Simulation summary

rhombohedral Ga2B3NP4 in R3m, No. 160 by MACE-MPA-0 (machine-learned potential) (remark: doubtful: it relaxed to a cell whose proportions differ from the given one's by over 8%) => cell volume per atom 13.1 Å^3/atom
orthorhombic U3O8 (triuranium octoxide) in Cmmm, No. 65 by PBEsol => cell volume per atom 14.9 Å^3/atom; vs measured: U3O8 (C222): volume = 15.08 Å³/atom (diffraction)
CoSe2 in C2/m, at 3 GPa by HSE06 => cell volume per atom 16.4 Å^3/atom; vs measured: CoSe2 (Pa-3) at ambient pressure: volume = 16.76 Å³/atom (diffraction)
Sr3Fe2O4Cl2 in I4/mmm by r2SCAN+rVV10 => cell volume per atom 15.8 Å^3/atom
tetragonal KAlSe2 in I-42d, No. 122, under 2 GPa pressure by PBEsol => cell volume per atom 26.0 Å^3/atom
tetragonal Cd5Li4 in I4/mmm, No. 139 by PET-OMat-S (machine-learned potential) => cell volume per atom 19.9 Å^3/atom
triclinic C4H5N3O5 in P-1, No. 2, -0.75% isotropic strain within the (001) plane by rVV10 => cell volume per atom 9.4 Å^3/atom; vs measured: unstrained C4H5N3O5 (P-1): volume = 9.84 Å³/atom (170 K, diffraction)
orthorhombic W3ZrS6Te2 in Imm2, No. 44 by HSE06+D3(BJ) => cell volume per atom 19.3 Å^3/atom